Calculated properties

Formula  Symmetry  Case  Theory  Remark  Result  expt.
WGeSi  I4mm, No. 107  -0.75% (001) biaxial strain  PBE  without LO-TO splitting  top optical phonon 357 cm⁻¹  -
FeCoPt$_{2}$  Fm-3m, No. 225  -  PBE  not the ground state  net moment 1.4 μB per atom  -
delta-tungsten mononitride  P-6m2, No. 187  -2.25% (0001) biaxial strain  PET-OMAD-S (machine-learned potential)  -  lowest optical phonon at the zone centre (negative if imaginary) 432.5 cm⁻¹  -
CsYSn2O6  P4/mmm  -  PBE  -  volume 14 Å³ per atom  -
hexagonal boron nitride  -  [0001] axis strained by +3%, remaining dimensions unchanged  LDA  doubtful  hole mass (harmonic mean over directions) 0.987 m_e  -
cotunnite-type calcium dihydride  -  applied [001]–[100] shear of +2.25%  PBE0@PBE  -  calculated band gap 4.9 eV  -
LiLaV$_{2}$O$_{7}$  I-4m2, No. 119  uniaxial strain ∥ [110]: +3%  r2SCAN  -  lattice constant a 3.720 Å; lattice constant c 18.69 Å; density 4.621 g/cm³; mean distance to the nearest neighbour 1.906 Å; shortest distance from La to its first shell of neighbours 2.588 Å; longest distance from La to its first shell of neighbours 2.672 Å  -
ordered LaI$_{1.5}$Br$_{1.5}$  P-6, No. 174  -1% (11-20) biaxial strain  PBEsol  -  hole mass (harmonic mean over directions) 0.672 m_e; energy relative to the unstrained cell 1.185 meV/atom; mean in-plane stress, positive in tension -0.534 GPa  -
Sn$_{2}$Ge$_{2}$S$_{7}$Se  P3m1, No. 156  -  PET-OMat-S+D3(BJ) (machine-learned potential)  -  lowest optical phonon at the zone centre (negative if imaginary) 16.69 cm⁻¹  -
Fe$_{2}$NiCu$_{2}$  Immm, No. 71  -  EAM (force field)  -  lowest optical phonon at the zone centre (negative if imaginary) 72.43 cm⁻¹  -
Sn3SSe5  P3m1  -  HSEsol  -  calculated band gap 1.0 eV  Sn3SSe5 (alloy, P-3m1): optical gap = 1.41 eV (300 K, piezoreflectance)
W4SeTe7  P3m1  +2% biaxial strain in the (0001) plane, other dimensions held  rev-vdW-DF2  -  calculated band gap 0.3 eV  -
Ag$_{2}$CoBi  Fm-3m, No. 225  in the Ag$_{2}$CoSn lattice  LDA  -  net moment 0.1 μB per atom  -
NaAgCl2  P-3m1  -0.75% biaxial strain in the (0001) plane  PET-MAD-S 1.6 (machine-learned potential)  -  energy relative to the unstrained cell 0.284 meV/atom; mean in-plane stress, positive in tension -0.279 GPa  -
cubic scandium(III) fluoride  -  -  PBE  -  lowest optical phonon at the zone centre (negative if imaginary) 129.6 cm⁻¹; mean electronic relative permittivity 2.230; long-wavelength refractive index (mean over directions) 1.493; birefringence (extraordinary less ordinary index) 0.000  refractive index = 1.401 (at 589 nm)
KB$_{2}$C$_{6}$  Amm2, No. 38  uniaxial strain ∥ [010]: +1.5%  PBE  -  calculated band gap 0.0 eV  -